Computed values

YGaH6 (space group R-3m) (-1% biaxial strain in the (0001) plane) was studied in r2SCAN meta-GGA, where its out-of-plane strain ε_⊥ for the (0001) orientation equals 0.457 %.
Within r2SCAN meta-GGA, rhombohedral Pb3SnS4 (space group R-3m) (at 8 GPa) is found to have a unit-cell parameter a of 4.043 Å, a lattice constant c of 39.65 Å, a mass density of 7.710 g/cm^3, a mean NN distance of 2.849 Å, a shortest center-to-vertex distance in the Pb coordination polyhedron of 2.874 Å and a largest Pb–ligand distance in the first coordination shell of 2.883 Å.
Within r2SCAN meta-GGA, hexagonal RbScTe2 (space group P63/mmc) (under biaxial strain of -0.8% in the (0001) plane) is found to have a volume per atom of 34 Å³/atom.
Within r2SCAN meta-GGA, TaMoCo2 (space group Pmmm) is found to have a mass density of 12.38 g/cm^3, a mean NN distance of 2.619 Å, a unit-cell parameter a of 2.706 Å, a b lattice parameter of 3.645 Å, a lattice constant c of 5.370 Å and an average of the 12 shortest interatomic distances from the Co site of 2.656 Å.
cubic V6SiAs (space group Pm-3) was studied in HSE06 hybrid DFT, where its near-Fermi-level density of states (DOS, window half-width ≈ 0.2 eV) equals 0.698 states/eV per atom.
SrYZn (space group I4/mmm) was studied in DFT (PBEsol), where its compression modulus equals 31 GPa.
NaCa2PO (space group P4/mmm) was studied in MACE-MPA-0+D3(BJ) (machine-learned potential) (remark: without LO-TO splitting), where its maximum zone-center phonon frequency (no LO-TO splitting) equals 521 1/cm.
Within HSE06 hybrid DFT, rhombohedral KZn2BO3Cl2 (space group R32) (under biaxial strain of -0.75% in the (0001) plane) is found to have a computed energy gap of 5.5 eV. Experiment gives unstrained KZn2BO3Cl2 (R32) an optical gap of 6.42 eV (UV absorption edge).
Within r2SCAN meta-GGA, trigonal Mo2SSe2Te (space group P3m1) is found to have a near-Fermi-level density of states (DOS, window half-width ≈ 0.2 eV) of 0.399 states/eV per atom.
Within r2SCAN meta-GGA, cubic OsIr7 (space group Fm-3m) is found to have a lowest q = 0 optical phonon frequency ν_opt (minus sign if imaginary) of 106.2 1/cm.
Within revTPSS, cubic Cr3Si (space group Pm-3n) is found to have a computed energy gap of 0.0 eV. Experimentally, it has a band gap of 0 eV (A15, metallic, no gap).
Within SOGGA, VW3 (space group Fm-3m) is found to have a volume per atom of 15 Å³/atom.
Within MACE-MPA-0 (machine-learned potential), rhombohedral NiGeF6 (space group R-3) is found to have a Voigt–Reuss–Hill shear modulus of 39.04 GPa, an E_Hill of 84.38 GPa, a Poisson's ratio from the Hill-averaged bulk and shear moduli of 0.081, a v_L (polycrystal) of 4.493 km s⁻¹, a polycrystalline transverse sound velocity of 3.035 km s⁻¹ and a Debye temperature derived from elastic moduli of 430.5 K.
Within AM05, Ta2W3CN4 (space group P3m1) is found to have a volume per atom of 10 Å³/atom.
Within SOGGA, Ti2Te (space group P63/mmc) is found to have a heat of formation of -0.4 eV per atom.
Within DSH, CsNaOsO4 (space group I-4) (-1.5% biaxial strain in the (100) plane, other dimensions held) is found to have a computed energy gap of 5.0 eV.
Within DFT-LDA, wolframite-type ScNbO4 is found to have a computed direct band gap of 3.774 eV. When it is measured, the band gap is 4.8 eV (monoclinic wolframite-type, powder, UV-vis diffuse reflectance).
tetragonal CoNiHg2 (space group P4/mmm) was studied in DFT-LDA (remark: not the ground state; doubtful: it relaxed to a cell whose proportions differ from the given one's by over 8%), where its heat of formation equals 0.3 eV per atom.
tetragonal CrAl2ScN (space group P4/mmm) (keeping the CrFe2ScN lattice) was studied in DFT (PBEsol), where its near-Fermi-level density of states (DOS, window half-width ≈ 0.4 eV) equals 0.635 states/eV per atom, its highest phonon frequency at q = 0 for the cell used in the calculation equals 759.2 1/cm and its largest local spin magnetic moment μ_spin equals 0.000 μ_B.
orthorhombic KZrF5 (space group Immm) was studied in r2SCAN+SOC (remark: doubtful), where its conduction-band effective mass equals 2.83 m0.
tetragonal FeCo2Pd (space group P4mm) was studied in WC, where its magnetization M equals 1.6 μ_B/atom.
orthorhombic MgSiN2 (space group Pna21) (+2.4% uniaxial strain along [100]) was studied in DFT (PBEsol) (remark: without LO-TO splitting), where its maximum zone-center phonon frequency (no LO-TO splitting) equals 942 1/cm. In the lab, unstrained MgSiN2 (wurtzite-derived orthorhombic, Pna21) shows a highest zone-centre phonon of 1026 cm⁻¹ (powder, Raman).
cubic SrCa3F8 (space group Pm-3m) was studied in PET-OMAD-S (machine-learned potential), where its volume per atom equals 14 Å³/atom.
triclinic Na2HgSnSeS3 (space group P1) was studied in r2SCAN meta-GGA, where its hole effective mass m_h* harmonically averaged over directions equals 0.692 m0, its Voigt–Reuss–Hill shear modulus equals 7.77 GPa, its E_Hill equals 21.39 GPa, its highest phonon frequency at q = 0 for the cell used in the calculation equals 341.0 1/cm, its excess enthalpy over a mechanical mixture of I-4 Na2HgSnSe4 and I-4 Na2HgSnS4 equals 0.887 meV/atom and its Poisson's ratio from the Hill-averaged bulk and shear moduli equals 0.377.